Calculated properties

r²SCAN run on Li2Cu2In8AsP3S8 in Pm finished: mean distance from As to its 4 nearest neighbours = 2.586 Å, mean distance from P to its 4 nearest neighbours = 2.533 Å
r²SCAN run on TiRh₆Au₂ in Immm, orthorhombic finished: density = 13.32 g/cm³, mean distance to the nearest neighbour = 2.675 Å, lattice constant a = 3.853 Å, lattice constant b = 8.271 Å, lattice constant c = 8.284 Å, mean distance from Rh to its 12 nearest neighbours = 2.748 Å
r²SCAN run on RbAu₂PSe₄ in I222, orthorhombic, (010) slab, 12.0-Å-thick slab finished: electron affinity = 3.52 eV
WC run on M-type LuTaO4 in C2/c, Cd substituting for Ta, 12.5% Cd finished: calculated widest gap near the Fermi level = 3.539 eV, calculated gap between filled and empty levels = 0.000 eV
HSE run on Hf₄VN₄ in I4/m, tetragonal, (100) slab, 13.8-Å-thick slab finished: density of states within about 0.2 eV of the Fermi level = 0.285 states/eV per atom
r²SCAN run on RbUO₃ in Pm3̄m, cubic finished: largest spin moment on one atom = 1.086 μB [lab value: ordered moment = 0.2 μB (for U, roughly, at a low temperature, by neutron diffraction, on a powder)]
r²SCAN run on BaSiS₃ in C2/m, monoclinic finished: onset of strong absorption (10 per μm) = 3.946 eV, reflectance at 589 nm = 16.27 %, refractive index at 589 nm = 2.352, extinction coefficient at 589 nm = 0.000, refractive index at 193 nm = 2.631, extinction coefficient at 193 nm = 1.345
PET-OMAD-S (machine-learned potential) run on HfPdAgIn in F-43m finished: formation energy = -0.41 eV per atom
SevenNet-0 (machine-learned potential) run on Co3Pt2NiSi3 in P3m1, (11-20) surface, 7.6 Å film finished: surface energy = 1.59 J/m²
r²SCAN run on Ba₄ZnIn₂ in I4/mmm, tetragonal finished: density of states within about 0.4 eV of the Fermi level = 0.885 states/eV per atom
PBEsol+DMFT run on cubic Laves phase TiCo₂, Ge_Ti defect, site fraction 1/8 finished: largest lasting moment of a d shell in the paramagnet = 0.306 μB, largest instantaneous moment of a d shell = 1.634 μB
rVV10 run on Hf₂ZrS₂Se₄ in C2/m, monoclinic, 2D sheet, 1 layer thick finished: cleavage energy = 0.37 J/m²